DFT results

[DFT (PBE)] Al5P3As2 (space group R3m), +1% uniaxial strain along [0001] (remark: without LO-TO splitting): highest zone-center phonon = 441 cm-1
[DFT (PBE)] wurtzite SnC, +0.75% (0001) biaxial strain (remark: without LO-TO splitting): highest zone-center phonon = 608 cm-1
[DFT (LDA)] Au2BiGaO4 (space group P-3m1, trigonal) (remark: without LO-TO splitting): highest zone-center phonon = 672 cm-1
[bond-order (force field)] CdZnTe2 (space group P-4m2, tetragonal), -1.2% (110) biaxial strain (remark: without LO-TO splitting): highest zone-center phonon = 240 cm-1
[DFT (PBEsol)] ScBi2GaO6 (space group R-3, rhombohedral), using the ScBi2AlO6 cell parameters (remark: without LO-TO splitting): highest zone-center phonon = 709 cm-1
[DFT (PBE)] Ba2TiPbO6 (space group P4/mmm, tetragonal) (remark: without LO-TO splitting): highest zone-center phonon = 649 cm-1
[MACE-MPA-0 (machine-learned potential)] LiAg7 (space group Fm-3m, cubic) (remark: without LO-TO splitting): highest zone-center phonon = 260 cm-1
[DFT (PBEsol)] cubic Li3Bi, +2.4% (001) biaxial strain (remark: without LO-TO splitting): highest zone-center phonon = 328 cm-1
[MEAM (force field)] Fe2Co2Ni (space group R3m, rhombohedral) (remark: without LO-TO splitting): highest zone-center phonon = 284 cm-1
[DFT (PBE)] wurtzite CdTe (space group P63mc, hexagonal), +1.5% axial strain in the [1-100] direction (remark: without LO-TO splitting): highest zone-center phonon = 138 cm-1 [experiment: unstrained CdTe (F-43m): highest zone-centre phonon = 141 cm⁻¹ (Raman scattering)]
[SevenNet-0 (machine-learned potential)] Ir4GeSi3 (space group R3) (remark: without LO-TO splitting): highest zone-center phonon = 272 cm-1
[DFT (PBEsol)] cubic perovskite CsHgF3, -1.2% (001) biaxial strain (remark: without LO-TO splitting): highest zone-center phonon = 392 cm-1
[DFT (PBEsol)] TeMoO6 (space group P4mm, tetragonal), using the WMoO6 cell parameters (remark: without LO-TO splitting): highest zone-center phonon = 964 cm-1
[DFT (PBE)] GaAlSb2 (space group P-4m2, tetragonal), -3% (001) biaxial strain (remark: without LO-TO splitting): highest zone-center phonon = 331 cm-1
[DFT (PBEsol)] rock-salt BaS (remark: without LO-TO splitting): highest zone-center phonon = 147 cm-1 [experiment: highest zone-centre phonon = 150 cm⁻¹ (infrared reflection TO mode)]
[DFT (PBEsol)] Ti4C3Si MAX phase (remark: without LO-TO splitting): highest zone-center phonon = 708 cm-1
[SevenNet-0 (machine-learned potential)] Pb2HfNbO6 (space group P4/mmm, tetragonal) (remark: without LO-TO splitting): highest zone-center phonon = 606 cm-1
[MACE-MPA-0 (machine-learned potential)] NbVSe4 (space group Cmmm, orthorhombic) (remark: not the ground state; without LO-TO splitting): highest zone-center phonon = 217 cm-1
[MACE-MPA-0 (machine-learned potential)] Ta2W3Re (space group Cmm2) (remark: without LO-TO splitting): highest zone-center phonon = 184 cm-1
[MACE-MPA-0 (machine-learned potential)] L10 NiFe (remark: without LO-TO splitting): highest zone-center phonon = 251 cm-1
[DFT (PBE)] B2AlP2As (space group P3m1, trigonal), +1.2% axial strain in the [0001] direction (remark: without LO-TO splitting): highest zone-center phonon = 724 cm-1
[revTPSS] rock-salt PbTe (space group Fm-3m, cubic), +1.5% axial strain in the [001] direction (remark: without LO-TO splitting): highest zone-center phonon = 48 cm-1 [experiment: unstrained PbTe (rocksalt, Fm-3m): highest zone-centre phonon = 25.81 cm⁻¹ (single crystal, 100 K, inelastic neutron scattering)]
[MACE-MPA-0 (machine-learned potential)] CuAlO2 (space group P4mm, tetragonal) (remark: without LO-TO splitting): highest zone-center phonon = 719 cm-1 [experiment: CuAlO2 (delafossite, R-3m): highest zone-centre phonon = 767 cm⁻¹ (powder, Raman spectroscopy)]
[MACE-MPA-0 (machine-learned potential)] Sr2RuSnO6 (space group Fm-3m, cubic) (remark: without LO-TO splitting): highest zone-center phonon = 766 cm-1
[rev-vdW-DF2] h-BN (space group P63/mmc), -1.5% biaxial strain in the (0001) plane (remark: without LO-TO splitting): highest zone-center phonon = 1430 cm-1 [experiment: unstrained BN (hexagonal, AA' stacking, P63/mmc): highest zone-centre phonon = 1366 cm⁻¹ (Raman spectroscopy)]
[PET-MAD-S 1.6 (machine-learned potential)] GeSi7 (space group Pm, monoclinic) (remark: without LO-TO splitting): highest zone-center phonon = 501 cm-1
[DFT (PBE)] sulvanite-type Cu3TaTe4 (remark: without LO-TO splitting): highest zone-center phonon = 218 cm-1
[MACE-MPA-0+D3(BJ) (machine-learned potential)] Sr2ZrPbO6 (space group P4/mmm) (remark: without LO-TO splitting): highest zone-center phonon = 746 cm-1
[DFT (r2SCAN)] Th3Si2 (space group P4/mbm), -1% biaxial strain in the (100) plane (remark: without LO-TO splitting): highest zone-center phonon = 332 cm-1
[MACE-MPA-0 (machine-learned potential)] SnGeSiO6 (space group P2) (remark: without LO-TO splitting): highest zone-center phonon = 1029 cm-1
[PET-OMat-S (machine-learned potential)] FeNiSi4 (space group P4/mmm) (remark: without LO-TO splitting): highest zone-center phonon = 372 cm-1
[DFT (PBE)] NaSnP (space group P63mc, hexagonal) (remark: without LO-TO splitting): highest zone-center phonon = 308 cm-1